* K3VO8 (I-42m, tetragonal): r2SCAN+D3(BJ) static dielectric constant 8.7
* HgZn2CdSSe3 (Cm, monoclinic): DFT-HSE06 Γ-point frequency of the computational cell's topmost phonon branch 268.9 cm^-1, formation energy referenced to the Cm phases of HgZn3SSe3 and HgCd3SSe3 7.269 meV atom⁻¹
* C2HgN2 (I-42d, tetragonal), P = 1.5 GPa: DFT (LDA) V/N 17.2 Å^3/atom [experiment: C2HgN2 (I-42d) at ambient pressure: volume 20.90 Å³/atom (diffraction)]
* Zn2ZrTiN4 (P2/m, monoclinic): DFT-r2SCAN V/N 10.6 Å^3/atom
* CsRbSbF5 (Amm2, orthorhombic), (100)-plane biaxial strain: +0.8%: optB88-vdW V/N 20.5 Å^3/atom
* Ti2NbPd (Cmmm): MACE-MPA-0 (machine-learned potential) V/N 16.7 Å^3/atom
* W4Ni3 (P6/mmm, hexagonal): PET-OMat-S (machine-learned potential) ΔHf 0.07 eV per atom
* Ti2NbIr (P42/mmc, tetragonal): DFT (LDA) (remark: doubtful: it includes the strain energy of another functional's geometry) ΔHf -0.55 eV per atom
* TaHfMoP3 (R3, rhombohedral): TM ΔHf -0.99 eV per atom
* CoGeSi (P21/m): DFT-r2SCAN ΔHf -0.08 eV per atom
* Rb2VCl3F (Immm), +1.6% uniaxial strain along [001]: DFT-PBEsol (remark: not the ground state) lowest q = 0 optical phonon frequency ν_opt (minus sign if imaginary) 46.16 cm^-1
* LaTiNO2 (I212121, orthorhombic): DFT-PBEsol lowest q = 0 optical phonon frequency ν_opt (minus sign if imaginary) 61.11 cm^-1, ε∞ (isotropic average) 8.754, long-wavelength index of refraction (isotropic average) 2.959